First-principles data

crystal, space group, case, theory, remark, result, lab value
H2Pb2SOI2, No. 8, -, rVV10, -, volume per atom 25.2 Å³ per atom, -
Sc3Cu2Al, No. 123, -, DFT-PBEsol, -, electronic DOS in a window of about ±0.4 eV centered on the Fermi energy 0.742 states/eV per atom, -
tetragonal zircon BiVO4, I41/amd, +4.5% uniaxial strain along [001], DFT-HSE06, -, calculated band gap 3.65 eV, -
Ba2AgAs, No. 225, -, BEEF-vdW, -, direction-averaged hole mass mh (harmonic mean) 0.291 m_0; Hill shear modulus 19.35 GPa; modulus of elasticity (Hill average) 47.86 GPa; elastic stiffness constant C11 64.47 GPa; elastic stiffness constant C12 13.16 GPa, -
MgScCu4, F-43m, +2% uniaxial strain along [111], SevenNet-l3i5 (machine-learned potential), -, volume per atom 14.8 Å³ per atom, -
cotunnite hafnium dioxide, -, -1% uniaxial strain along [010], DFT-HSE06, -, calculated direct band gap 4.856 eV, "unstrained HfO2 (monoclinic, P21/c): smallest direct gap 5.61 eV (powder, 300 K, diffuse reflectance)"
ordered In0.25Al0.75Sb0.25As0.75, No. 156, on the lattice of GaAl3SbAs3, HISS+SOC, -, calculated band gap 1.35 eV, -
Sc2HfN2, No. 166, -, r2SCAN+rVV10+SOC, -, electronic DOS in a window of about ±0.2 eV centered on the Fermi energy 0.519 states/eV per atom, -
SrAuGa3, No. 107, -, DFT-r2SCAN, -, volume per atom 21.1 Å³ per atom, -
Sn3Se4Te2, P-3m1, -, DFT-HSE06, -, calculated band gap 0.00 eV, -
GePb3C3Sn, No. 38, -, BEEF-vdW, -, volume per atom 22.3 Å³ per atom, -
Cs2K2ZnBiP, R3m, -, DFT (LDA), doubtful: it includes the strain energy of another functional's geometry, Cs2K2ZnP2–Cs2K2ZnBi2 mixing energy (R-3m endmembers as reference) 11.39 meV atom⁻¹, -
silver metaborate (AgBO2), No. 15, -, DFT-HSE06, -, calculated direct band gap 3.291 eV; direction-averaged hole mass mh (harmonic mean) 1.816 m_0, -
Lu3InC6N12, No. 146, -, DFT-PBEsol, -, bulk elastic modulus 83 GPa, -
Li4H2O2BrCl, No. 6, -, vdW-DF-C09, -, effective mass of electrons 0.46 m_0, -
ordered CdS0.25Se0.5Te0.25, No. 25, -, Stillinger-Weber (force field), -, volume per atom 28.4 Å³ per atom, -